{"compound": "ZnSiO₃", "space_group": "C2/m, no. 12", "system": "neutral O vacancy (site 3 of 3), 30-atom cell", "method": "DFT (PBEsol)", "computed widest DOS gap near the Fermi level EF [eV]": 3.278, "computed energy gap between occupied and unoccupied states [eV]": 3.278}
{"compound": "Ba2ZrSnO6", "space_group": "Fm-3m", "system": "neutral Sn vacancy, 40-atom cell, from the pure elements", "method": "DFT (PBEsol)", "remark": "doubtful: it includes the strain energy of another functional's geometry", "E_form [eV]": 11.4}
{"compound": "HfTa₂C₃(110)", "space_group": "I4/mmm, no. 139", "system": "6.7 Å film", "method": "DFT (PBEsol)", "mean nearest-neighbour (NN) spacing [angstrom]": 2.166, "slab thickness between the outermost nuclei [angstrom]": 4.619, "min. internuclear distance [angstrom]": 2.073}
{"compound": "TaTiSi₂(100)", "space_group": "Cmmm, no. 65", "system": "8.9 Å film", "method": "WC", "remark": "doubtful", "mean density of states in a window of roughly ±0.2 eV centred on EF [states/eV per atom]": 0.763}
{"compound": "PdCo₂S₄", "space_group": "Fd-3m, no. 227", "method": "DFT-LDA", "mean density of states in a window of roughly ±0.4 eV centred on EF [states/eV per atom]": 0.501}
{"compound": "In₂PAs(11-20)", "space_group": "P3m1, no. 156", "system": "8.4 Å film", "method": "PET-OMat-S (machine-learned potential)", "surface energy [J/m^2]": 0.4}
{"compound": "TiIrSi₂(010)", "space_group": "P2₁/m, no. 11", "system": "4.0 Å film", "method": "PET-MAD-S 1.6 (machine-learned potential)", "surface energy [J/m^2]": 1.6}
{"compound": "β-InSe", "space_group": "P63/mmc", "system": "neutral In vacancy, 32-atom cell", "method": "HSE06 hybrid DFT", "computed energy gap between occupied and unoccupied states [eV]": 0.000}
{"compound": "rutile-type IrO₂", "system": "Hf replacing Ir, 1 in 8", "method": "r²SCAN+rVV10", "mean density of states in a window of roughly ±0.4 eV centred on EF [states/eV per atom]": 0.446}
{"compound": "GeSi₃(010)", "space_group": "Pmc2₁, no. 26", "system": "6.7 Å film, hydrogen-capped", "method": "DFT-LDA", "ionization potential (IP) [eV]": 4.7}
{"compound": "omega-Ti", "method": "SevenNet-l3i5 (machine-learned potential)", "average volume per atom [Å³ per atom]": 17, "experimental value": "Ti (P63/mmc): volume 17.64 Å³/atom (diffraction)"}
{"compound": "orthorhombic RhGe(001)", "system": "9.7 Å film", "method": "DFT (PBE)", "mean density of states in a window of roughly ±0.2 eV centred on EF [states/eV per atom]": 0.531}